Relaxed structures from a DFT study of Sr on Mo's site in MoS2 (R3m)

They can include metastable forms and reference structures, such as a clean host or a free molecule. Learned potentials proposed many of the starting structures, and made any amorphous part.

A periodic cell (Mo15S32Sr, net moment 2 μB), relaxed in HSE06 with forces of up to 0.13 eV/Å left:
48
Lattice="6.3508 -3.6667 -6.1949 0 7.3333 -6.1949 6.3508 3.6667 6.1949" pbc="T T T"
Sr 6.355 3.655 -12.263
S 6.354 -1.521 -7.758
S 4.753 1 -7.762
S 7.955 1 -7.763
S 3.238 3.619 -7.766
S 9.47 3.62 -7.767
S 6.354 3.666 -7.781
S 1.861 6.267 -7.772
S 10.85 6.269 -7.773
S 4.845 6.394 -7.768
S 7.864 6.395 -7.768
Mo 4.763 -0.75 -6.192
Mo 7.946 -0.75 -6.192
Mo 6.354 1.882 -6.211
Mo 1.725 4.5 -6.197
Mo 10.985 4.5 -6.199
Mo 4.81 4.565 -6.216
Mo 7.9 4.566 -6.216
Mo 3.325 7.252 -6.199
Mo 9.385 7.252 -6.201
S 9.452 3.609 -4.651
S 6.355 3.672 -4.654
S 4.866 6.385 -4.65
S 7.844 6.386 -4.651
S 6.354 -1.434 -4.573
S 4.748 1.024 -4.646
S 7.961 1.024 -4.647
S 3.258 3.608 -4.649
S 1.944 6.219 -4.567
S 10.765 6.22 -4.568
S 6.354 1.85 -1.55
S 3.141 1.819 -1.505
S 9.566 1.82 -1.505
S 4.779 4.576 -1.546
S 7.929 4.576 -1.546
S 6.354 7.371 -1.51
Mo 6.354 0.009 -0.018
Mo 4.766 2.749 -0.006
Mo 7.942 2.749 -0.006
Mo 3.181 5.503 -0.016
Mo 6.354 5.503 -0.007
Mo 9.528 5.503 -0.015
S 3.146 1.817 1.499
S 6.354 1.842 1.533
S 9.562 1.816 1.498
S 4.775 4.579 1.53
S 7.933 4.579 1.531
S 6.354 7.371 1.498

A periodic cell (Mo15S32Sr, charge -1, net moment 1 μB), relaxed in HSE06 with forces of up to 0.17 eV/Å left:
48
Lattice="6.3508 -3.6667 -6.1949 0 7.3333 -6.1949 6.3508 3.6667 6.1949" pbc="T T T"
Sr 6.343 3.631 -12.347
S 6.353 -1.527 -7.777
S 4.759 0.995 -7.752
S 7.955 0.989 -7.752
S 3.25 3.619 -7.761
S 9.455 3.616 -7.762
S 6.353 3.663 -7.771
S 1.875 6.262 -7.795
S 10.821 6.253 -7.8
S 4.84 6.396 -7.753
S 7.86 6.391 -7.762
Mo 4.768 -0.771 -6.196
Mo 7.953 -0.784 -6.196
Mo 3.187 1.84 -6.2
Mo 6.358 1.877 -6.202
Mo 1.739 4.512 -6.199
Mo 10.969 4.503 -6.2
Mo 4.81 4.564 -6.206
Mo 7.897 4.563 -6.206
Mo 3.312 7.285 -6.199
Mo 9.377 7.27 -6.201
S 4.85 6.393 -4.651
S 6.354 -1.496 -4.594
S 4.758 1.005 -4.643
S 7.958 0.999 -4.645
S 3.259 3.616 -4.64
S 9.447 3.612 -4.641
S 6.354 3.668 -4.643
S 1.911 6.246 -4.58
S 10.783 6.235 -4.576
S 7.851 6.387 -4.643
S 3.165 1.828 -1.513
S 6.357 1.847 -1.538
S 9.556 1.821 -1.507
S 4.78 4.59 -1.538
S 7.936 4.589 -1.536
S 6.351 7.387 -1.503
Mo 6.356 0 -0.009
Mo 4.768 2.757 -0.002
Mo 7.948 2.756 -0.002
Mo 3.177 5.504 -0.006
Mo 6.359 5.514 -0.001
S 3.163 1.823 1.503
S 6.358 1.843 1.532
S 9.558 1.816 1.498
S 4.779 4.59 1.536
S 7.938 4.59 1.535
S 6.35 7.394 1.491

A periodic cell (Mo15S32Sr, charge -2), relaxed in HSE06 with forces of up to 0.14 eV/Å left:
48
Lattice="6.3508 -3.6667 -6.1949 0 7.3333 -6.1949 6.3508 3.6667 6.1949" pbc="T T T"
Sr 6.355 3.658 -12.366
S 6.354 -1.502 -7.771
S 4.756 1.001 -7.755
S 7.953 1.001 -7.755
S 3.237 3.62 -7.753
S 9.471 3.621 -7.754
S 6.354 3.668 -7.771
S 1.869 6.256 -7.783
S 10.842 6.257 -7.785
S 4.841 6.395 -7.751
S 7.867 6.396 -7.752
Mo 4.76 -0.769 -6.195
Mo 7.949 -0.769 -6.194
Mo 3.19 1.84 -6.2
Mo 9.519 1.841 -6.2
Mo 6.355 1.882 -6.203
Mo 1.698 4.503 -6.199
Mo 11.011 4.504 -6.2
Mo 4.808 4.563 -6.207
Mo 7.902 4.564 -6.207
Mo 3.305 7.27 -6.197
Mo 9.404 7.27 -6.2
S 4.849 6.389 -4.652
S 7.862 6.39 -4.652
S 6.354 -1.482 -4.603
S 4.756 1.01 -4.641
S 7.954 1.011 -4.641
S 3.246 3.619 -4.648
S 9.463 3.621 -4.649
S 6.355 3.673 -4.645
S 1.89 6.246 -4.597
S 10.819 6.247 -4.599
S 3.153 1.822 -1.504
S 6.353 1.845 -1.534
S 9.554 1.823 -1.505
S 4.77 4.581 -1.534
S 7.937 4.581 -1.534
S 6.354 7.353 -1.51
Mo 6.354 -0.001 -0.007
Mo 4.762 2.748 0.001
Mo 7.946 2.749 0.001
Mo 6.354 5.5 0
S 3.15 1.817 1.5
S 6.354 1.84 1.534
S 9.557 1.818 1.498
S 4.768 4.583 1.535
S 7.94 4.583 1.535
S 6.354 7.359 1.498

A periodic cell (Mo15S32Sr, charge -3, net moment 1 μB), relaxed in HSE06 with forces of up to 0.13 eV/Å left:
48
Lattice="6.3508 -3.6667 -6.1949 0 7.3333 -6.1949 6.3508 3.6667 6.1949" pbc="T T T"
S 6.353 -1.521 -7.807
S 4.759 0.992 -7.761
S 7.947 0.992 -7.76
S 3.233 3.63 -7.759
S 9.473 3.631 -7.758
S 6.353 3.668 -7.772
S 1.855 6.267 -7.811
S 10.853 6.268 -7.811
S 4.832 6.394 -7.754
S 7.875 6.394 -7.754
Mo 4.752 -0.781 -6.205
Mo 7.954 -0.78 -6.204
Mo 3.194 1.845 -6.207
Mo 9.512 1.845 -6.207
Mo 6.353 1.877 -6.209
Mo 1.689 4.503 -6.205
Mo 11.018 4.503 -6.205
Mo 4.804 4.565 -6.209
Mo 7.903 4.565 -6.209
Sr 0.003 7.325 -6.185
Mo 3.3 7.282 -6.204
Mo 6.354 7.325 -6.206
Mo 9.408 7.283 -6.205
S 4.758 0.997 -4.65
S 7.948 0.998 -4.65
S 3.238 3.627 -4.653
S 9.469 3.627 -4.652
S 4.837 6.391 -4.656
S 7.871 6.392 -4.656
S 6.353 -1.503 -4.59
S 6.353 3.67 -4.65
S 1.872 6.258 -4.586
S 10.836 6.259 -4.587
S 3.155 1.823 -1.513
S 6.352 1.839 -1.539
S 9.549 1.823 -1.514
S 4.766 4.585 -1.539
S 7.939 4.585 -1.54
S 6.353 7.356 -1.516
Mo 4.761 2.749 -0.007
Mo 7.944 2.75 -0.008
Mo 6.353 5.503 -0.007
S 3.15 1.819 1.49
S 6.353 1.838 1.525
S 9.555 1.82 1.488
S 4.764 4.585 1.526
S 7.942 4.585 1.525
S 6.353 7.362 1.489

A periodic cell (Mo15S32Sr, charge -4), relaxed in HSE06 with forces of up to 0.12 eV/Å left:
48
Lattice="6.3508 -3.6667 -6.1949 0 7.3333 -6.1949 6.3508 3.6667 6.1949" pbc="T T T"
Sr 6.353 3.668 -12.337
S 6.351 -1.569 -7.827
S 4.762 0.969 -7.771
S 7.94 0.969 -7.771
S 3.223 3.637 -7.77
S 9.478 3.639 -7.769
S 6.351 3.664 -7.784
S 1.817 6.287 -7.816
S 10.887 6.289 -7.816
S 4.814 6.394 -7.763
S 7.889 6.393 -7.763
Mo 4.739 -0.799 -6.21
Mo 7.963 -0.799 -6.21
Mo 3.197 1.843 -6.223
Mo 9.505 1.843 -6.223
Mo 6.351 1.868 -6.224
Mo 1.683 4.501 -6.21
Mo 11.02 4.502 -6.209
Mo 4.799 4.562 -6.222
Mo 7.904 4.563 -6.221
Mo 3.293 7.294 -6.206
Mo 6.352 7.313 -6.219
Mo 9.41 7.295 -6.206
S 4.759 0.986 -4.666
S 7.943 0.986 -4.666
S 3.236 3.624 -4.665
S 9.468 3.624 -4.665
S 6.351 3.663 -4.666
S 4.831 6.387 -4.666
S 7.873 6.387 -4.666
S 6.351 -1.502 -4.557
S 1.874 6.251 -4.56
S 10.832 6.253 -4.561
S 6.35 1.831 -1.55
S 4.763 4.583 -1.552
S 7.938 4.583 -1.553
S 3.156 1.82 -1.521
S 9.545 1.82 -1.521
S 6.35 7.359 -1.522
Mo 4.761 2.748 -0.019
Mo 7.941 2.748 -0.019
Mo 6.351 5.502 -0.02
S 3.155 1.821 1.483
S 6.351 1.831 1.513
S 9.546 1.822 1.482
S 4.76 4.585 1.511
S 7.943 4.585 1.511
S 6.352 7.358 1.48

A periodic cell (Mo15S32Sr, charge -2, net moment 2 μB), relaxed in HSE06 with forces of up to 0.13 eV/Å left:
48
Lattice="6.3508 -3.6667 -6.1949 0 7.3333 -6.1949 6.3508 3.6667 6.1949" pbc="T T T"
Sr 6.356 3.629 -12.332
S 6.354 -1.549 -7.781
S 4.759 0.979 -7.754
S 7.949 0.979 -7.754
S 3.252 3.622 -7.763
S 9.457 3.623 -7.763
S 6.354 3.662 -7.771
S 1.862 6.264 -7.803
S 10.849 6.266 -7.803
S 4.832 6.395 -7.756
S 7.876 6.395 -7.756
Mo 4.754 -0.793 -6.196
Mo 7.955 -0.793 -6.196
Mo 3.19 1.84 -6.204
Mo 9.519 1.84 -6.204
Mo 6.354 1.87 -6.206
Mo 1.745 4.512 -6.198
Mo 10.964 4.513 -6.198
Mo 4.809 4.563 -6.207
Mo 7.9 4.563 -6.207
Mo 3.318 7.297 -6.197
Mo 6.355 7.322 -6.205
Mo 9.391 7.297 -6.197
S 6.354 -1.505 -4.583
S 4.757 0.991 -4.648
S 7.952 0.992 -4.649
S 3.262 3.614 -4.641
S 9.447 3.614 -4.641
S 6.355 3.664 -4.647
S 1.909 6.24 -4.559
S 10.801 6.241 -4.56
S 4.846 6.391 -4.648
S 7.864 6.391 -4.648
S 3.162 1.829 -1.513
S 6.353 1.842 -1.535
S 9.545 1.829 -1.513
S 4.775 4.593 -1.538
S 7.932 4.594 -1.538
S 6.354 7.396 -1.497
Mo 4.764 2.759 -0.004
Mo 7.944 2.759 -0.004
Mo 6.354 5.519 -0.003
S 3.162 1.827 1.502
S 6.354 1.839 1.525
S 9.546 1.827 1.501
S 4.772 4.595 1.531
S 7.936 4.594 1.531
S 6.354 7.401 1.486

A periodic cell (Mo15S32Sr, charge -1, net moment 3 μB), relaxed in HSE06 with forces of up to 0.13 eV/Å left:
48
Lattice="6.3508 -3.6667 -6.1949 0 7.3333 -6.1949 6.3508 3.6667 6.1949" pbc="T T T"
Sr 6.356 3.664 -12.314
S 6.354 -1.528 -7.799
S 4.757 0.993 -7.758
S 7.951 0.993 -7.759
S 3.239 3.625 -7.761
S 9.469 3.626 -7.761
S 6.354 3.666 -7.772
S 1.855 6.269 -7.802
S 10.855 6.27 -7.801
S 4.837 6.392 -7.76
S 7.872 6.393 -7.759
Mo 4.758 -0.765 -6.197
Mo 7.95 -0.765 -6.197
Mo 3.18 1.837 -6.206
Mo 6.354 1.878 -6.207
Mo 1.721 4.504 -6.197
Mo 10.989 4.505 -6.198
Mo 4.808 4.565 -6.208
Mo 7.901 4.565 -6.208
Mo 3.314 7.265 -6.198
Mo 9.395 7.265 -6.198
S 6.354 -1.468 -4.559
S 4.753 1.007 -4.647
S 7.955 1.007 -4.647
S 3.25 3.615 -4.645
S 9.459 3.615 -4.646
S 6.355 3.668 -4.647
S 1.91 6.235 -4.554
S 10.8 6.236 -4.555
S 4.85 6.388 -4.646
S 7.859 6.388 -4.646
S 3.147 1.822 -1.507
S 6.354 1.844 -1.544
S 9.56 1.823 -1.507
S 4.776 4.58 -1.543
S 7.931 4.58 -1.542
S 6.354 7.372 -1.506
Mo 6.354 0.003 -0.01
Mo 4.767 2.751 -0.005
Mo 7.941 2.751 -0.004
Mo 3.178 5.504 -0.012
Mo 6.354 5.504 -0.004
S 3.146 1.821 1.496
S 6.354 1.84 1.534
S 9.562 1.821 1.495
S 4.773 4.581 1.532
S 7.935 4.581 1.533
S 6.354 7.375 1.494

A periodic cell (Mo15S32Sr, net moment 2 μB), relaxed in DD-RSH-CAM with forces of up to 0.13 eV/Å left:
48
Lattice="6.3508 -3.6667 -6.1949 0 7.3333 -6.1949 6.3508 3.6667 6.1949" pbc="T T T"
Sr 6.355 3.654 -12.261
S 6.354 -1.519 -7.759
S 4.752 0.999 -7.761
S 7.955 0.999 -7.762
S 3.238 3.619 -7.766
S 9.471 3.62 -7.767
S 6.354 3.665 -7.779
S 1.862 6.267 -7.774
S 10.849 6.269 -7.775
S 4.844 6.395 -7.768
S 7.864 6.396 -7.768
Mo 4.763 -0.752 -6.192
Mo 7.947 -0.753 -6.192
Mo 6.354 1.88 -6.211
Mo 1.723 4.501 -6.197
Mo 10.986 4.502 -6.199
Mo 4.809 4.566 -6.216
Mo 7.9 4.567 -6.217
Mo 3.324 7.253 -6.199
Mo 9.386 7.253 -6.201
S 9.452 3.609 -4.651
S 6.355 3.672 -4.655
S 4.866 6.386 -4.65
S 7.844 6.387 -4.651
S 6.354 -1.433 -4.571
S 4.747 1.024 -4.647
S 7.962 1.024 -4.647
S 3.257 3.608 -4.65
S 1.946 6.219 -4.564
S 10.763 6.219 -4.566
S 6.353 1.85 -1.55
S 3.142 1.82 -1.506
S 9.565 1.821 -1.506
S 4.78 4.575 -1.546
S 7.928 4.576 -1.546
S 6.354 7.371 -1.511
Mo 6.354 0.009 -0.018
Mo 4.766 2.748 -0.006
Mo 7.942 2.749 -0.006
Mo 3.182 5.503 -0.016
Mo 6.354 5.505 -0.007
Mo 9.527 5.502 -0.015
S 3.146 1.817 1.5
S 6.354 1.842 1.532
S 9.561 1.817 1.498
S 4.776 4.579 1.53
S 7.932 4.579 1.53
S 6.354 7.371 1.498

A periodic cell (Mo15S32Sr, charge -1, net moment 1 μB), relaxed in DD-RSH-CAM with forces of up to 0.16 eV/Å left:
48
Lattice="6.3508 -3.6667 -6.1949 0 7.3333 -6.1949 6.3508 3.6667 6.1949" pbc="T T T"
Sr 6.344 3.628 -12.347
S 6.353 -1.525 -7.778
S 4.759 0.995 -7.751
S 7.955 0.989 -7.751
S 3.251 3.618 -7.761
S 9.455 3.616 -7.762
S 6.353 3.662 -7.769
S 1.878 6.261 -7.797
S 10.819 6.253 -7.801
S 4.841 6.397 -7.753
S 7.859 6.391 -7.762
Mo 4.767 -0.773 -6.196
Mo 7.953 -0.785 -6.195
Mo 3.187 1.84 -6.2
Mo 6.358 1.876 -6.202
Mo 1.74 4.512 -6.199
Mo 10.968 4.504 -6.2
Mo 4.81 4.564 -6.206
Mo 7.897 4.564 -6.206
Mo 3.312 7.284 -6.2
Mo 9.377 7.27 -6.201
S 4.851 6.393 -4.652
S 6.354 -1.495 -4.593
S 4.757 1.004 -4.644
S 7.958 0.999 -4.645
S 3.26 3.616 -4.639
S 9.447 3.612 -4.641
S 6.354 3.668 -4.644
S 1.914 6.245 -4.578
S 10.781 6.234 -4.575
S 7.851 6.388 -4.643
S 3.164 1.827 -1.513
S 6.357 1.848 -1.538
S 9.556 1.821 -1.508
S 4.781 4.59 -1.538
S 7.935 4.59 -1.536
S 6.351 7.389 -1.502
Mo 6.356 0 -0.009
Mo 4.767 2.757 -0.002
Mo 7.949 2.755 -0.002
Mo 3.177 5.504 -0.006
Mo 6.359 5.516 -0.001
S 3.163 1.822 1.503
S 6.357 1.843 1.531
S 9.557 1.816 1.498
S 4.779 4.591 1.536
S 7.937 4.59 1.534
S 6.351 7.396 1.49

A periodic cell (Mo15S32Sr, charge -2), relaxed in DD-RSH-CAM with forces of up to 0.13 eV/Å left:
48
Lattice="6.3508 -3.6667 -6.1949 0 7.3333 -6.1949 6.3508 3.6667 6.1949" pbc="T T T"
Sr 6.355 3.657 -12.366
S 6.354 -1.501 -7.774
S 4.756 1 -7.754
S 7.953 1 -7.754
S 3.237 3.62 -7.752
S 9.471 3.621 -7.753
S 6.354 3.667 -7.769
S 1.87 6.255 -7.786
S 10.841 6.257 -7.788
S 4.841 6.396 -7.75
S 7.867 6.396 -7.751
Mo 4.76 -0.771 -6.195
Mo 7.949 -0.77 -6.194
Mo 3.19 1.839 -6.2
Mo 9.519 1.84 -6.2
Mo 6.355 1.881 -6.203
Mo 1.699 4.505 -6.199
Mo 11.011 4.506 -6.201
Mo 4.808 4.564 -6.207
Mo 7.902 4.564 -6.207
Mo 3.304 7.27 -6.197
Mo 9.405 7.27 -6.2
S 4.849 6.39 -4.652
S 7.862 6.39 -4.653
S 6.354 -1.481 -4.6
S 4.756 1.01 -4.641
S 7.954 1.01 -4.642
S 3.246 3.62 -4.649
S 9.463 3.621 -4.65
S 6.355 3.673 -4.646
S 1.891 6.246 -4.595
S 10.818 6.246 -4.596
S 3.153 1.822 -1.504
S 6.353 1.845 -1.534
S 9.554 1.823 -1.505
S 4.77 4.581 -1.533
S 7.937 4.581 -1.534
S 6.354 7.354 -1.51
Mo 6.354 -0.001 -0.007
Mo 4.761 2.748 0.001
Mo 7.946 2.749 0.001
Mo 6.354 5.501 0
S 3.15 1.817 1.5
S 6.354 1.84 1.533
S 9.557 1.818 1.497
S 4.769 4.583 1.535
S 7.939 4.582 1.535
S 6.354 7.361 1.497

A periodic cell (Mo15S32Sr, charge -3, net moment 1 μB), relaxed in DD-RSH-CAM with forces of up to 0.12 eV/Å left:
48
Lattice="6.3508 -3.6667 -6.1949 0 7.3333 -6.1949 6.3508 3.6667 6.1949" pbc="T T T"
S 6.353 -1.519 -7.81
S 4.759 0.992 -7.76
S 7.947 0.992 -7.759
S 3.233 3.63 -7.758
S 9.473 3.631 -7.758
S 6.353 3.668 -7.771
S 1.857 6.266 -7.813
S 10.852 6.267 -7.814
S 4.832 6.394 -7.754
S 7.875 6.394 -7.754
Mo 4.754 -0.781 -6.205
Mo 7.952 -0.781 -6.204
Mo 3.194 1.844 -6.207
Mo 9.513 1.845 -6.207
Mo 6.353 1.877 -6.208
Mo 1.691 4.505 -6.205
Mo 11.016 4.505 -6.205
Mo 4.804 4.565 -6.209
Mo 7.903 4.565 -6.209
Sr 0.003 7.326 -6.186
Mo 3.299 7.281 -6.204
Mo 6.354 7.325 -6.206
Mo 9.409 7.281 -6.205
S 4.758 0.997 -4.651
S 7.948 0.998 -4.651
S 3.238 3.626 -4.653
S 9.469 3.627 -4.653
S 6.354 3.67 -4.651
S 4.837 6.391 -4.657
S 7.871 6.392 -4.657
S 6.353 -1.501 -4.588
S 1.873 6.257 -4.584
S 10.835 6.258 -4.584
S 3.154 1.822 -1.512
S 6.352 1.839 -1.539
S 9.55 1.822 -1.513
S 4.766 4.585 -1.539
S 7.939 4.585 -1.54
S 6.353 7.358 -1.515
Mo 4.76 2.749 -0.007
Mo 7.945 2.75 -0.008
Mo 6.353 5.504 -0.007
S 3.149 1.819 1.489
S 6.353 1.838 1.524
S 9.556 1.819 1.487
S 4.765 4.585 1.526
S 7.941 4.585 1.525
S 6.353 7.364 1.488

A periodic cell (Mo15S32Sr, charge -4), relaxed in DD-RSH-CAM:
48
Lattice="6.3508 -3.6667 -6.1949 0 7.3333 -6.1949 6.3508 3.6667 6.1949" pbc="T T T"
Sr 6.353 3.668 -12.336
S 6.351 -1.568 -7.829
S 4.762 0.969 -7.771
S 7.939 0.969 -7.771
S 3.224 3.637 -7.769
S 9.478 3.639 -7.769
S 6.351 3.664 -7.784
S 1.818 6.287 -7.818
S 10.886 6.288 -7.818
S 4.814 6.393 -7.762
S 7.889 6.393 -7.762
Mo 4.742 -0.798 -6.21
Mo 7.96 -0.798 -6.21
Mo 3.197 1.842 -6.223
Mo 9.506 1.843 -6.223
Mo 6.351 1.868 -6.224
Mo 1.685 4.503 -6.21
Mo 11.018 4.504 -6.209
Mo 4.8 4.562 -6.222
Mo 7.904 4.563 -6.221
Mo 3.293 7.291 -6.206
Mo 6.352 7.313 -6.218
Mo 9.411 7.291 -6.206
S 4.76 0.986 -4.666
S 7.943 0.986 -4.666
S 3.236 3.624 -4.666
S 9.467 3.624 -4.665
S 6.351 3.663 -4.667
S 4.831 6.386 -4.667
S 7.872 6.387 -4.666
S 6.351 -1.5 -4.554
S 1.875 6.251 -4.558
S 10.83 6.253 -4.558
S 6.35 1.831 -1.55
S 4.763 4.583 -1.552
S 7.938 4.583 -1.553
S 3.154 1.819 -1.519
S 9.547 1.818 -1.519
S 6.35 7.362 -1.521
Mo 4.76 2.747 -0.019
Mo 7.941 2.747 -0.019
Mo 6.351 5.503 -0.02
S 3.154 1.82 1.481
S 6.351 1.831 1.512
S 9.548 1.821 1.481
S 4.76 4.585 1.51
S 7.942 4.585 1.51
S 6.352 7.36 1.478

A periodic cell (Mo15S32Sr, charge -2, net moment 2 μB), relaxed in DD-RSH-CAM with forces of up to 0.12 eV/Å left:
48
Lattice="6.3508 -3.6667 -6.1949 0 7.3333 -6.1949 6.3508 3.6667 6.1949" pbc="T T T"
Sr 6.356 3.627 -12.331
S 6.354 -1.548 -7.783
S 4.759 0.979 -7.753
S 7.949 0.979 -7.753
S 3.252 3.622 -7.763
S 9.456 3.623 -7.763
S 6.354 3.662 -7.77
S 1.864 6.263 -7.805
S 10.847 6.265 -7.805
S 4.833 6.395 -7.756
S 7.876 6.395 -7.756
Mo 4.755 -0.793 -6.196
Mo 7.954 -0.794 -6.196
Mo 3.189 1.84 -6.204
Mo 9.519 1.84 -6.204
Mo 6.354 1.87 -6.206
Mo 1.747 4.513 -6.198
Mo 10.963 4.514 -6.198
Mo 4.809 4.563 -6.207
Mo 7.9 4.564 -6.207
Mo 3.318 7.295 -6.197
Mo 6.355 7.322 -6.205
Mo 9.392 7.295 -6.197
S 6.354 -1.503 -4.581
S 4.757 0.991 -4.649
S 7.952 0.991 -4.649
S 3.263 3.613 -4.641
S 9.447 3.614 -4.641
S 6.355 3.664 -4.647
S 1.912 6.239 -4.557
S 10.799 6.24 -4.558
S 4.846 6.391 -4.648
S 7.863 6.391 -4.648
S 3.162 1.828 -1.512
S 6.353 1.842 -1.535
S 9.545 1.828 -1.513
S 4.776 4.594 -1.537
S 7.932 4.594 -1.537
S 6.354 7.398 -1.496
Mo 4.763 2.758 -0.004
Mo 7.944 2.758 -0.004
Mo 6.354 5.521 -0.003
S 3.161 1.827 1.501
S 6.354 1.839 1.524
S 9.547 1.827 1.5
S 4.773 4.594 1.53
S 7.935 4.594 1.53
S 6.354 7.403 1.485

A periodic cell (Mo15S32Sr, charge -1, net moment 3 μB), relaxed in DD-RSH-CAM with forces of up to 0.13 eV/Å left:
48
Lattice="6.3508 -3.6667 -6.1949 0 7.3333 -6.1949 6.3508 3.6667 6.1949" pbc="T T T"
Sr 6.356 3.664 -12.313
S 6.354 -1.526 -7.8
S 4.756 0.993 -7.758
S 7.951 0.994 -7.758
S 3.239 3.625 -7.761
S 9.469 3.626 -7.761
S 6.354 3.666 -7.771
S 1.857 6.268 -7.803
S 10.854 6.27 -7.803
S 4.837 6.392 -7.76
S 7.872 6.393 -7.759
Mo 4.759 -0.765 -6.197
Mo 7.95 -0.765 -6.197
Mo 6.354 1.877 -6.207
Mo 1.721 4.505 -6.197
Mo 10.988 4.506 -6.198
Mo 4.808 4.565 -6.207
Mo 7.902 4.566 -6.208
Mo 3.314 7.264 -6.198
Mo 9.396 7.264 -6.199
S 6.354 -1.466 -4.558
S 4.753 1.007 -4.647
S 7.956 1.007 -4.648
S 3.25 3.615 -4.646
S 9.459 3.615 -4.646
S 6.355 3.668 -4.648
S 1.912 6.234 -4.552
S 10.798 6.236 -4.553
S 4.851 6.388 -4.646
S 7.859 6.388 -4.646
S 3.147 1.822 -1.507
S 6.353 1.843 -1.544
S 9.56 1.823 -1.507
S 4.777 4.579 -1.542
S 7.931 4.58 -1.542
S 6.354 7.373 -1.507
Mo 6.354 0.003 -0.01
Mo 4.767 2.751 -0.005
Mo 7.941 2.751 -0.005
Mo 3.179 5.504 -0.012
Mo 6.354 5.505 -0.005
Mo 9.53 5.503 -0.011
S 3.145 1.821 1.496
S 6.354 1.84 1.534
S 9.563 1.821 1.495
S 4.774 4.581 1.532
S 7.934 4.581 1.532
S 6.354 7.376 1.494
